DFT results

Task: estimate the SevenNet-l3i5 (machine-learned potential) result for rhombohedral cadmium metastannate (R32).
Answer: cell volume per atom 13.5 Å^3/atom

Task: estimate the GGA-PBEsol result for monoclinic Sn3GeO8 (C2/m).
Answer: cell volume per atom 11.5 Å^3/atom

Experimentally, CO2 (Pa-3) has a volume of 14.82 Å³/atom (150 K, diffraction).
Q: What does GGA-PBEsol give for orthorhombic carbon dioxide (Pccn)?
A: The cell volume per atom is 8.0 Å^3/atom.

Task: estimate the MACE-MPA-0+D3(BJ) (machine-learned potential) result for orthorhombic sodium cobalt oxide (Pmmn) (+1% uniaxial strain parallel to [001]).
Answer: cell volume per atom 10.4 Å^3/atom

Task: estimate the optB88-vdW result for cubic Au-Ag-Sc compound AuAgSc2 (Fm-3m).
Answer: cell volume per atom 19.7 Å^3/atom

Task: estimate the Stillinger-Weber (force field) result for Zn5S3Se2 (R3m).
Answer: cell volume per atom 21.1 Å^3/atom

Task: estimate the GGA-PBE result for cubic copper aluminum chromium sulfide (CuAlCr4S8) (F-43m) ((111) plane strained biaxially by +1%).
Answer: cell volume per atom 17.9 Å^3/atom

Task: estimate the GGA-PBEsol result for monoclinic titanium platinum silicide (Ti3PtSi4) (Pm) (+1% uniaxial strain parallel to [001]).
Answer: cell volume per atom 14.5 Å^3/atom